1. Hg2Zn3S4Se (Imm2): PET-OMAD-S (machine-learned potential) volume 22 Å³/atom
2. Hf2Zr2Se5Te3 (Pm), +1.2% biaxial strain in the (100) plane: PBE+D3(BJ) volume 26 Å³/atom
3. InBPSb (P3m1): PBEsol volume 20 Å³/atom
4. rhombohedral CaCo2SnO6 (R32, no. 155), at a pressure of 6 GPa: PET-OMat-S (machine-learned potential) volume 10 Å³/atom
5. hexagonal AlSn2N (P63/mmc, no. 194): PBE volume 19 Å³/atom
6. hexagonal HfRhGe (P-62m, no. 189), under uniaxial strain of +1% in the [0001] direction: r²SCAN volume 16 Å³/atom
7. Sr2TiZrO6 (P4/mmm): PBEsol volume 13 Å³/atom
8. BaI2 (Pnma): PBEsol volume 40 Å³/atom [expt.: volume 42.18 Å³/atom (diffraction)]
9. Ru (Fm-3m): PBE volume 14 Å³/atom [expt.: Ru (P63/mmc): volume 13.57 Å³/atom (diffraction)]
10. orthorhombic Pt2NiAg2Cu7 (Pmm2, no. 25): SevenNet-l3i5 (machine-learned potential) volume 14 Å³/atom
11. tetragonal MnCoNi4Al4 (P4mm, no. 99), (001) in-plane biaxial strain of +1%: SevenNet-0 (machine-learned potential) volume 12 Å³/atom
12. fcc Fe (Fm-3m, no. 225): PBE volume 11 Å³/atom [expt.: volume 11.58 Å³/atom (diffraction)]